With MACE-MPA-0 (machine-learned potential), we obtain for Hg3ZnSe2TeS (Pm) (-1% biaxial strain in the (001) plane) a volume of 29.2 Å³ per atom. Calculations on zinc-blende SiGe (F-43m, No. 216) with DFT (PBEsol) (remark: doubtful) yield a volume of 21.2 Å³ per atom. In experiments on unstrained Ge (Fd-3m), the volume is 22.63 Å³/atom (diffraction). With DFT (PBEsol), we obtain for Ge (Ia-3) (-1% biaxial strain in the (111) plane) a volume of 20.7 Å³ per atom. With DFT (PBEsol), we obtain for In<sub>2</sub>Al<sub>3</sub>NP<sub>4</sub> (Cm, No. 8) ((010) in-plane biaxial strain of -2%) a volume of 19.3 Å³ per atom. When InGaO3 (P63/mmc) is measured, the volume is 11.42 Å³/atom (diffraction). Calculations on InGaO<sub>3</sub> (R3c, No. 161) with DFT (PBE) yield a volume of 11.5 Å³ per atom. In experiments on HfSiO4 (I41/amd), the volume is 10.73 Å³/atom (diffraction). With revTPSS, we obtain for HfSiO4 (Cmmm) a volume of 10.2 Å³ per atom. Calculations on TiGeO<sub>4</sub> (P2<sub>1</sub>/c, No. 14) with DFT (PBEsol) yield a volume of 9.9 Å³ per atom. Calculations on In<sub>4</sub>P<sub>2</sub>AsSb (P-4m2, No. 115) with PW91 yield a volume of 29.3 Å³ per atom.